Calculated properties

bcc Ta, external pressure of 3 GPa by r²SCAN -> density of states within about 0.2 eV of the Fermi energy 1.233 states/eV per atom, mean magnitude of the group velocity on the Fermi surface 6.300 10⁵ m/s, polarization-averaged intraband plasma energy 9.018 eV, mean ρ_0 × λ over crystal directions 4.255 10⁻¹⁶ Ω m²; vs measured: Ta (Im-3m) at ambient pressure: plasma energy 6.2 eV
ferroelectric NaNO2, biaxial ε_∥ = -1%, (010) plane by PBEsol -> volume per atom 13 A^3/atom; vs measured: unstrained NaNO2 (Imm2): volume 13.83 Å³/atom (diffraction)
ordered Si0.5Ge0.5 in P-3m1, +3.6% uniaxial strain parallel to [0001] by PBEsol -> compression modulus 71 GPa
Ti in P6/mmm by LDA -> min. optical phonon freq. at Γ (imag. as negative) 136.0 cm-1
GaAl2P2Sb in P3m1 by PBEsol -> formation energy -0.3 eV/atom
hcp Ru by PBEsol -> cell parameter a 2.690 Å, cell parameter along the c axis 4.250 Å, calculated density 12.60 g/cm3, mean NN distance 2.632 Å; vs measured: a = 2.706, c = 4.282 Å (hcp), density 12.3 g/cm³ (hexagonal, 298 K)
L12 ScPd3 in Pm-3m by PBEsol -> compression modulus 169 GPa
wurtzite LiI by PBEsol -> volume per atom 32 A^3/atom; vs measured: LiI (Fm-3m): volume 27.00 Å³/atom (diffraction)